Calculations on MgMoO4 (C2/c, No. 15) with DSH yield a computed widest gap near the Fermi level of 5.889 eV and a computed gap between filled and empty levels of 5.889 eV. When MgMoO4 (C2/m) is measured, the band gap is 4.97 eV (single crystal, optical absorption edge).
With DFT (PBEsol), we obtain for the Hf2ZrNbN3 (11-20) surface (R3m, No. 160) (film 6.3 angstroms in thickness) a density of states within about 0.2 eV of the Fermi level of 0.606 states/eV per atom.
Calculations on CrFeCoGa (F-43m) with DFT (PBEsol) yield a density of states within about 0.2 eV of the Fermi level of 1.028 states/eV per atom, a mean Fermi velocity of 1.002 10⁵ m/s, a spin polarisation near the Fermi level of 94.82 %, a shear modulus (Hill average) of 62.87 GPa, a Young's modulus (Hill average) of 172.4 GPa and an elastic constant C11 of 250.8 GPa.
With MACE-MPA-0 (machine-learned potential), we obtain for a neutral Si-on-Sn antisite (next to 1 Ge, 2 Si and 1 Sn) in Si4GeSn3 (Pmm2) (32-atom cell, from the pure elements) a formation energy of -0.06 eV.
Calculations on a Br dopant on an I site in AgCu2I4 (I-4, No. 82) (1/20 substitution) with TM (remark: doubtful: it includes the strain energy of another functional's geometry) yield a substitution energy of -0.14 eV.
Calculations on a neutral Ti vacancy in Ba3ScTi2O9 (P-3m1, No. 164) (cell size N_atoms = 30) with DFT (r2SCAN) yield a mean outward shift of the defect site's first shell of neighbours of 0.305 Å and a largest shift of a host atom of 0.391 Å.
With TM, we obtain for lacroixite (NaAlPO4F) a computed widest gap near the Fermi level of 5.724 eV and a computed gap between filled and empty levels of 5.724 eV.
With DFT (PBEsol), we obtain for La4Fe3CoSn4N4 (I-42m, No. 121) a density of 7.660 g/cm³, a mean distance to the nearest neighbour of 2.303 Å, a lattice constant a of 5.390 Å, a lattice constant c of 19.59 Å, a mean distance from Co to its 8 nearest neighbours of 2.599 Å and a mean distance from Fe to its 8 nearest neighbours of 2.614 Å.
Calculations on La4YGa5 (P4/mmm) with PET-OMat-S (machine-learned potential) yield a volume of 26.1 Å³ per atom.
With hybrid DFT (HSE06), we obtain for the (110) surface of Pd4NiIn5 (P4/mmm) (4.5 Å film) a work function of 4.45 eV.
With HSE06+D3(BJ), we obtain for Pb substituting for Ga (site 1 of 3) in InGa3TeS3 (P3m1) (1 in 12) a computed widest gap near the Fermi level of 0.600 eV and a computed gap between filled and empty levels of 0.000 eV.
With hybrid DFT (HSE06), we obtain for a Sn dopant on a Si site (5-fold site) in Sr2Pt4NiSi3 (P-4m2, No. 115) (1/12 substitution) a density of states within about 0.4 eV of the Fermi level of 0.426 states/eV per atom.
Calculations on a neutral In vacancy in Sc4InBiN2 (P-6m2) (32-atom cell) with hybrid DFT (HSE06) yield a density of states within about 0.4 eV of the Fermi level of 0.434 states/eV per atom.
With DFT (PBEsol), we obtain for a Pt dopant on a Pd site (4-fold site) in La2Pd3AgP4 (C222, No. 21) (1/9 substitution) a density of states within about 0.4 eV of the Fermi level of 0.336 states/eV per atom.
With r2SCAN+D4, we obtain for Mg2Cd4Zn2PTe7 (Cm) (far pair) (remark: doubtful: the reference from which the result counts may be unsound) an interaction energy of the pair (negative for attraction) of 0.026 eV.
With hybrid DFT (HSE06), we obtain for a Pb dopant on a Ga site (site 3 of 5) in Ga5AlP4As2 (Pm, No. 6) (5% Pb doping) a computed widest gap near the Fermi level of 1.416 eV and a computed gap between filled and empty levels of 0.000 eV.